1. AlGa<sub>2</sub>In [Pmmm, no. 47]: PBE electronic density of states near the Fermi level (within about 0.4 eV) 0.424 states/eV per atom
2. wurtzite GaP(11-20) surface, 3.8 Å thick: HSE06@PBE theoretical E<sub>g</sub> 2.7 eV [experiment: GaP (P63mc): band gap = 2.19 eV (nanostructure, film, 10 K, photoluminescence excitation)]
3. zinc-blende CdTe [F-43m, no. 216], lithium on the cadmium site (Li<sub>Cd</sub>), 1 of 16 replaced: PET-OMat-S (machine-learned potential) energy of substitution -0.5 eV
4. GeIn<sub>2</sub>Te<sub>4</sub>, chlorine on the tellurium site (Cl<sub>Te</sub>) (6-fold site) in a sheet, dopant: Cl, 6.25%: WC electronic density of states near the Fermi level (within about 0.4 eV) 0.241 states/eV per atom